First-principles data

Task: estimate the DFT-r2SCAN result for Li5RhO4 in C2/m, no. 12.
Answer: highest spin magnetic moment among all atomic sites 1.415 Bohr magnetons

Task: estimate the DFT-r2SCAN result for Pb2MgZnSe4 in Pmmm.
Answer: calculated band gap 0.00 eV

Q: What does r²SCAN+rVV10 give for SnO (tin monoxide) in Pca2_1, no. 29 (uniaxial strain ∥ [100]: -1.5%)?
A: The mean atomic volume is 18.7 Å³ per atom.
Measurements on unstrained SnO (P4/nmm) find a volume of 17.46 Å³/atom (diffraction).

Task: estimate the DFT-PBEsol result for AlSb (aluminum antimonide) in P6_3/mmc, no. 194.
Answer: D(E) averaged from about 0.2 eV below to about 0.2 eV above E_F 0.371 states/eV per atom, average Fermi velocity 8.209 10⁵ m/s and E − E(Cm) -127.7 meV per atom

Task: estimate the PBEsol+D3(BJ) result for AgSbTe in Pnma.
Answer: calculated band gap 0.00 eV

Task: estimate the PET-MAD-S 1.6+D3(BJ) (machine-learned potential) result for ScSiSe3 in R-3 (+1.5% biaxial strain in the (0001) plane).
Answer: mean atomic volume 24.7 Å³ per atom

Task: estimate the HSE06+D3 result for Br in Cmce (remark: doubtful).
Answer: orientationally averaged effective hole mass (harmonic average) 2.849 m0

Q: What does MACE-MPA-0 (machine-learned potential) give for Ru2CoAl3 in P4/mmm, no. 123?
A: The mean atomic volume is 13.0 Å³ per atom.

Q: What does vdW-DF-cx give for Mg4Pt3Hg in P4/mmm, no. 123?
A: The D(E) averaged from about 0.2 eV below to about 0.2 eV above E_F is 0.298 states/eV per atom.

Task: estimate the PBEsol+DMFT result for CoNiCu in P3m1, no. 156 (12 GPa).
Answer: calculated band gap 0.00 eV

Q: What does DFT (LDA) give for HgCoC4N4Se4 in I-4, no. 82 (+1.6% biaxial strain parallel to (001), zero out-of-plane strain)?
A: The magnetic moment per atom is 0.21 μB/atom.

Q: What does MACE-MPA-0 (machine-learned potential) give for La4AsP2Se in P2/m, no. 10?
A: The mean atomic volume is 28.4 Å³ per atom.

Task: estimate the DFT-r2SCAN result for Ba2Ag2Zn4GaPb in C2 (-1.6% uniaxial strain along [010]).
Answer: D(E) averaged from about 0.2 eV below to about 0.2 eV above E_F 0.413 states/eV per atom, strain energy per atom 0.642 meV per atom and longitudinal stress in uniaxial tension (+) or compression (−) -0.699 GPa

Task: estimate the r²SCAN+rVV10 result for CS2 in Cmce (at 0.5 GPa) (remark: doubtful).
Answer: average electron effective mass 1.29 m0

Task: estimate the r²SCAN+D3(BJ) result for C13H6F3I2N in P2_12_12_1, no. 19 (2 GPa).
Answer: mean atomic volume 12.0 Å³ per atom
As measured, C13H6F3I2N (P212121) at ambient pressure has a volume of 13.91 Å³/atom (120 K, diffraction).

Task: estimate the DFT-PBEsol result for CaSc2O4 in Pnma (+1.8% shear strain between [100] and [010]).
Answer: strain energy per atom 0.885 meV per atom and shearing stress 1.357 GPa